wurtzite SiC | DFT-PBE | V/N 10.5 Å^3/atom; vs measured: volume 10.34 Å³/atom (diffraction)
MgAl4HfN6 [Cm] | DFT-PBEsol | a 5.625 Å | unit-cell edge length b 9.765 Å | lattice parameter c 5.010 Å | density 4.764 g/cc | average distance from each atom to its closest neighbor 1.913 Å | average distance between Mg and its 4 nearest neighbours 2.111 Å
Cs2AgAuI3Cl3 [Fmm2, orthorhombic] | DFT-PBE | E_f -0.97 eV atom⁻¹
Y2AlN3 [R3, rhombohedral] | DFT-PBEsol | a 6.329 Å | lattice parameter c 15.41 Å | density 4.600 g/cc | average distance from each atom to its closest neighbor 2.037 Å | average distance between Al and its 4 nearest neighbours 2.003 Å
ZrHfO4 [P-4m2, tetragonal], neutral Hf-site vacancy (V_Hf), supercell of 24 atoms | HSE06@PBE | calculated widest band gap in the vicinity of the Fermi level 3.219 eV | calculated HOMO-LUMO energy gap ΔE_HL 1.469 eV | total magnetization of the cell 4 Bohr magnetons | maximum local spin moment 0.410 Bohr magnetons
PbSiGe2 [R3m, rhombohedral], Ga substitutional on Si (Ga_Si), 1 in every 7 substituted | DFT-PBE | near-Fermi-level density of states (DOS, window half-width ≈ 0.4 eV) 0.159 states/eV per atom
NaIn2 [P6/mmm], neutral B interstitial, 36-atom cell | WC | near-Fermi-level density of states (DOS, window half-width ≈ 0.4 eV) 0.400 states/eV per atom
C40 VSi2 (0001) surface [P6222, hexagonal], 8.5 Å thin film | DFT-PBEsol | average distance from each atom to its closest neighbor 2.465 Å | film thickness (nucleus to nucleus) 6.426 Å | shortest interatomic distance 2.421 Å
α-TiNI [Pmmn, orthorhombic], 2D slab, thickness of 3 layers | PBE+D3(BJ) (remark: doubtful: the k-mesh, or the interpolation on it, may be too coarse) | work function φ 5.32 eV
Al4TeSeS2 [P3m1, trigonal] | DFT (LDA) | calculated widest band gap in the vicinity of the Fermi level 0.339 eV | calculated HOMO-LUMO energy gap ΔE_HL 0.339 eV
MoB-type WB | DFT-PBEsol | calculated E_gap 0.00 eV; vs measured: band gap 0 eV (a metal, no gap)
Ag [Fm-3m, cubic], neutral lattice vacancy (V_Ag), 27-atom supercell, referenced to the pure elements | DFT-PBE (remark: doubtful) | formation energy 0.67 eV; vs measured: Ag (Fm-3m): vacancy formation energy 1.09 eV (near the melting point, equilibrium measurements)
Al2InGaTe3Se [Immm], (010) surface, 5.8 Å film | DFT-r2SCAN | surface energy per unit area 0.17 J/m^2
In3GaN4 [P3m1, trigonal], neutral In on the Ga site (In_Ga) (site 2 of 2), supercell of 48 atoms | DFT-PBE | calculated HOMO-LUMO energy gap ΔE_HL 0.058 eV
MgCdZn8Se10 [Pm] | PET-OMAD-S (machine-learned potential) | V/N 23.3 Å^3/atom
SnSiO4 [Cmmm], (010) surface, 13.0 Å film | DFT-PBE | calculated E_gap 1.40 eV
GaNbS2Se2 [Pm, monoclinic] | DFT-r2SCAN (remark: doubtful: it includes the strain energy of another functional's geometry) | E_f -0.72 eV atom⁻¹
Bi3Sb5 [R3m], neutral Sb-on-Bi antisite, 32-atom cell, Bi-rich | DFT-PBE | formation energy 0.03 eV
Au2S3 (010) surface [Fdd2, orthorhombic], 7.1 Å thin film | PBE+D4 | IP 5.25 eV
Pd5Pt3 [I4/mmm, tetragonal] | PET-OMat-S (machine-learned potential) | aggregate shear-wave velocity V_S 1.753 km/s | θ_D^el 237.4 K
B1 HfN (110) surface, 9.6 Å thin film | DFT-PBEsol (remark: doubtful) | near-Fermi-level density of states (DOS, window half-width ≈ 0.2 eV) 0.383 states/eV per atom
In2GaSe3, 2D slab | DFT-PBE | calculated E_gap 1.71 eV
NiSb2 (010) surface [Pnnm, orthorhombic], 6.4 Å thin film | DFT-r2SCAN (remark: doubtful: it includes the strain energy of another functional's geometry) | surface energy per unit area 0.91 J/m^2
Li7Ag2N3 [R-3m, rhombohedral] | DFT-HSE06 | calculated E_gap 1.52 eV